{"formula": "AcCoO3", "sg": "Pm-3m", "xc": "r2SCAN+U", "max. atomic moment [μ_B]": 2.03, "μ_0M_s [T]": 0.39, "abs((N_↑ − N_↓)/(N_↑ + N_↓)) at EF [%]": 100, "ferromagnetic stabilization energy relative to the lowest competing magnetic order [meV per magnetic atom]": 44}
{"formula": "Cr₂Te₃", "sg": "P3̄1c, #163", "lab value": "ordered moment 2.78 μB (for Cr, the largest of three Cr sites, by neutron scattering, on a single crystal), net moment 0.8 μB/atom (from magnetisation measurements)", "xc": "r2SCAN meta-GGA", "max. atomic moment [μ_B]": 3.36, "μ_0M_s [T]": 0.55, "abs((N_↑ − N_↓)/(N_↑ + N_↓)) at EF [%]": 76, "ferromagnetic stabilization energy relative to the lowest competing magnetic order [meV per magnetic atom]": 34}
{"formula": "CsFeO2", "sg": "P213", "lab value": "CsFeO2 (Pbca): ordered moment 3.9 μB (for Fe, neutron powder diffraction)", "xc": "HSE06 hybrid DFT", "max. atomic moment [μ_B]": 3.70, "μ_0M_s [T]": 0.00, "ferromagnetic stabilization energy relative to the lowest competing magnetic order [meV per magnetic atom]": -351}
{"formula": "Co5Al", "sg": "Cmmm", "xc": "r2SCAN meta-GGA", "max. atomic moment [μ_B]": 2.12, "μ_0M_s [T]": 1.54, "abs((N_↑ − N_↓)/(N_↑ + N_↓)) at EF [%]": 64, "ferromagnetic stabilization energy relative to the lowest competing magnetic order [meV per magnetic atom]": 107}
{"formula": "Mn2Te2Se", "sg": "C2/c", "xc": "r2SCAN+rVV10", "max. atomic moment [μ_B]": 4.24, "μ_0M_s [T]": 0.00, "ferromagnetic stabilization energy relative to the lowest competing magnetic order [meV per magnetic atom]": -107}
{"formula": "NaMo(PO₄)F", "sg": "C2/c, #15", "xc": "r2SCAN meta-GGA", "max. atomic moment [μ_B]": 1.66, "μ_0M_s [T]": 0.00, "ferromagnetic stabilization energy relative to the lowest competing magnetic order [meV per magnetic atom]": -12.6}
{"formula": "CaMnAl₂O₆", "sg": "C2/m, #12", "xc": "r2SCAN+U+rVV10", "max. atomic moment [μ_B]": 2.63, "μ_0M_s [T]": 0.00, "ferromagnetic stabilization energy relative to the lowest competing magnetic order [meV per magnetic atom]": -1}
{"formula": "Mn₈Co₁₆Si₇As", "sg": "Fm3̄m, #225", "xc": "r2SCAN meta-GGA", "max. atomic moment [μ_B]": 3.15, "μ_0M_s [T]": 1.36, "abs((N_↑ − N_↓)/(N_↑ + N_↓)) at EF [%]": 100, "ferromagnetic stabilization energy relative to the lowest competing magnetic order [meV per magnetic atom]": 95}
{"formula": "Fe₃TiO₆", "sg": "P1, #1", "xc": "r2SCAN+U", "max. atomic moment [μ_B]": 3.91, "μ_0M_s [T]": 0.45, "ferromagnetic stabilization energy relative to the lowest competing magnetic order [meV per magnetic atom]": -126}
{"formula": "Ca₈La₂SmO₉", "sg": "Cmmm, #65", "xc": "r2SCAN0", "remark": "4f moments left out", "max. atomic moment [μ_B]": 0.23, "μ_0M_s [T]": 0.07}
{"formula": "Mg₃MnScN₄", "sg": "P2₁/c, #14", "xc": "r2SCAN meta-GGA", "max. atomic moment [μ_B]": 2.90, "μ_0M_s [T]": 0.00, "ferromagnetic stabilization energy relative to the lowest competing magnetic order [meV per magnetic atom]": -177}
{"formula": "WFeBi₂", "sg": "P3̄m1, #164", "xc": "r2SCAN+rVV10", "max. atomic moment [μ_B]": 2.95, "μ_0M_s [T]": 0.00, "abs((N_↑ − N_↓)/(N_↑ + N_↓)) at EF [%]": 0.00, "ferromagnetic stabilization energy relative to the lowest competing magnetic order [meV per magnetic atom]": -47}
{"formula": "YVNi", "sg": "P4/nmm, #129", "xc": "r2SCAN meta-GGA", "max. atomic moment [μ_B]": 1.27, "μ_0M_s [T]": 0.00, "abs((N_↑ − N_↓)/(N_↑ + N_↓)) at EF [%]": 0.00, "ferromagnetic stabilization energy relative to the lowest competing magnetic order [meV per magnetic atom]": -31}
{"formula": "NaSrSnRuO₆", "sg": "P2₁, #4", "xc": "HSE06 hybrid DFT", "max. atomic moment [μ_B]": 1.51, "μ_0M_s [T]": 0.00, "ferromagnetic stabilization energy relative to the lowest competing magnetic order [meV per magnetic atom]": -51}
{"formula": "OsSb2O6", "sg": "C2/c", "xc": "r2SCAN meta-GGA", "max. atomic moment [μ_B]": 1.02, "μ_0M_s [T]": 0.00}
{"formula": "ZnCr₅N₄", "sg": "Cmcm, #63", "xc": "r2SCAN meta-GGA", "max. atomic moment [μ_B]": 2.36, "μ_0M_s [T]": 0.00, "abs((N_↑ − N_↓)/(N_↑ + N_↓)) at EF [%]": 0.00, "ferromagnetic stabilization energy relative to the lowest competing magnetic order [meV per magnetic atom]": -228}